Simulation summary

With DFT (PBEsol), we obtain for KYRuH6 [F-43m] a ν_VRH of 0.283, an aggregate compressional wave velocity VP of 5.033 km s⁻¹, a polycrystalline shear wave velocity of 2.768 km s⁻¹ and a Debye temperature ΘD from the average sound velocity of 420.0 K.
Calculations on Ca3Sr3As4P2 [P-62m] with DFT (PBEsol) yield a near-Fermi-level density of states (DOS, window half-width ≈ 0.4 eV) of 0.105 states/eV per atom, a G_Hill of 28.47 GPa, a Young's modulus (Voigt–Reuss–Hill average) of 71.30 GPa, an elastic stiffness constant C11 of 88.94 GPa, an elastic stiffness constant C12 of 37.26 GPa and an elastic stiffness constant C13 of 26.61 GPa.
With mBEEF, we obtain for BeHgZn2S4 [R3m] (remark: doubtful: it includes the strain energy of another functional's geometry) an enthalpy of formation of -0.70 eV atom⁻¹.
With optB86b-vdW, we obtain for tetragonal MgAgZn₂ [No. 139] a near-Fermi-level density of states (DOS, window half-width ≈ 0.2 eV) of 0.272 states/eV per atom and a mean Fermi speed of 10.25 10⁵ m/s.
Calculations on cubic RhNiCuSn [No. 216] (constrained to the RhNiCuGa lattice) with DFT (PBEsol) yield a mean Fermi speed of 4.963 10⁵ m/s.
Calculations on Pt3S2 [R32] with DFT-LDA yield a V/N of 16.4 Å^3/atom.
With DFT (PBEsol), we obtain for rhombohedral Sc₄Au₃In [No. 166] a near-Fermi-level density of states (DOS, window half-width ≈ 0.2 eV) of 0.814 states/eV per atom.
With PBEsol+SOC, we obtain for La2PdCu [P4/mmm] a near-Fermi-level density of states (DOS, window half-width ≈ 0.2 eV) of 1.021 states/eV per atom.
Measurements on CeScSi (P-1) find an ordered moment of 1.51 μB (for Ce, 1.5 K, neutron powder diffraction). Calculations on CeScSi [I4/mmm] with HSE06 hybrid DFT yield a near-Fermi-level density of states (DOS, window half-width ≈ 0.2 eV) of 0.319 states/eV per atom, a spin polarization near EF of 59.71 % and a maximum site-projected spin moment of 1.242 μB.
Calculations on Na2MnO2 [P-3m1] with r2SCAN meta-GGA yield an enthalpy of formation of -1.54 eV atom⁻¹.
With r2SCAN meta-GGA, we obtain for In4AlN4Sb [R3m] a V/N of 17.7 Å^3/atom.
With r2SCAN meta-GGA, we obtain for cubic CdHfF₆ [No. 225] an average high-frequency dielectric constant of 2.007, a long-wavelength refractive index n∞ averaged over polarisation directions of 1.417 and a refractive index difference ne − no of 0.000.
With r2SCAN meta-GGA, we obtain for rhombohedral Sr₂AuAl [No. 160] (constrained to the Sr₂PdAl lattice) (remark: doubtful) a c-axis Drude plasma frequency of 2.171 eV.
Calculations on rhombohedral ordered Ge₀.₂₅Si₀.₇₅ [No. 160] ((0001) plane strained biaxially by +1.6%, remaining dimensions unchanged) with vdW-DF3-opt1 yield a computed Eg (direct) of 0.749 eV.
With DFT (PBEsol), we obtain for Ti2SiMoC4 [P3m1] an elastic stiffness constant C33 of 341.3 GPa, an elastic stiffness constant C44 of 33.63 GPa, a ν_VRH of 0.367, an aggregate compressional wave velocity VP of 7.728 km s⁻¹, a polycrystalline shear wave velocity of 3.543 km s⁻¹ and a Debye temperature ΘD from the average sound velocity of 517.6 K.
Calculations on rhombohedral HfTeH₂ [No. 166] with HSE06+D3(BJ) yield a computed Eg (direct) of 0.836 eV and an orientationally averaged effective hole mass (harmonic average) of 0.255 m_e.
With HSE06 hybrid DFT, we obtain for Ti4RuPd [P4/mmm] a bulk modulus K of 170 GPa.
With PET-OMat-S (machine-learned potential), we obtain for tetragonal TaVPt₂Al₂ [No. 115] a V/N of 17.9 Å^3/atom.
With r2SCAN+D4, we obtain for trigonal Na₆OSe₂ [No. 164] an orientationally averaged effective hole mass (harmonic average) of 0.774 m_e.
With DFT (PBEsol), we obtain for In2AlPSb2 [Cm] (at 4 GPa) a computed Eg (direct) of 0.550 eV.
With DFT (PBEsol), we obtain for orthorhombic Mg₂ZrO₄ [No. 55] a lowest zone-center optical phonon frequency (negative if imaginary) of 67.09 cm⁻¹, an average high-frequency dielectric constant of 3.863, a mean phonon thermal conductivity κph at a temperature of 300 K of 4.841 W m⁻¹ K⁻¹, an average lattice thermal conductivity of the isotopically pure crystal at 300 K of 4.881 W m⁻¹ K⁻¹ and a long-wavelength refractive index n∞ averaged over polarisation directions of 1.966.
As measured, AlAs (F-43m) at ambient pressure has a volume of 22.67 Å³/atom (diffraction). Calculations on WZ AlAs (2 GPa) with GAM yield a V/N of 23.3 Å^3/atom.
Calculations on cubic ScAgZnAl [No. 216] with DFT (PBEsol) yield an enthalpy of formation of -0.36 eV atom⁻¹.
With DFT (PBEsol), we obtain for monoclinic Cd₃Al₃Sb₂AsSe₃ [No. 8] an enthalpy of formation of -0.42 eV atom⁻¹.
Calculations on cubic WTa [No. 227] with r2SCAN meta-GGA (remark: doubtful: two programs disagree under PBEsol) yield a bulk resistivity at room temperature of 7.1 μΩ·cm.
With TM, we obtain for Sc2RuCd2 [I4/mmm] an enthalpy of formation of -0.39 eV atom⁻¹.
Calculations on tetragonal TaVPd₂ [No. 99] with DFT (PBEsol) yield a V/N of 15.0 Å^3/atom.
Calculations on tetragonal La₂NbAsO₈ [No. 119] with BEEF-vdW yield a V/N of 16.3 Å^3/atom.
With SevenNet-0 (machine-learned potential), we obtain for rhombohedral CoIr₃Sb₄Se₄ [No. 146] an elastic stiffness constant C44 of 37.08 GPa, a ν_VRH of 0.359, an aggregate compressional wave velocity VP of 4.024 km s⁻¹, a polycrystalline shear wave velocity of 1.885 km s⁻¹ and a Debye temperature ΘD from the average sound velocity of 232.6 K.
With DFT (PBEsol), we obtain for tetragonal K₂Mg₂AsP [No. 99] (1/1 SL) a V/N of 25.5 Å^3/atom.
With r2SCAN+D3(BJ), we obtain for monoclinic ordered PtSe₁.₅S₀.₅ [No. 10] a maximum phonon frequency at Γ (simulation cell) of 326.5 cm⁻¹ and a mixing enthalpy with respect to R3̄m PtS₂ and R3̄m PtSe₂ of 4.402 meV/atom.
With DFT (PBEsol), we obtain for orthorhombic Tl₃ClBr₂ [No. 71] a V/N of 34.1 Å^3/atom.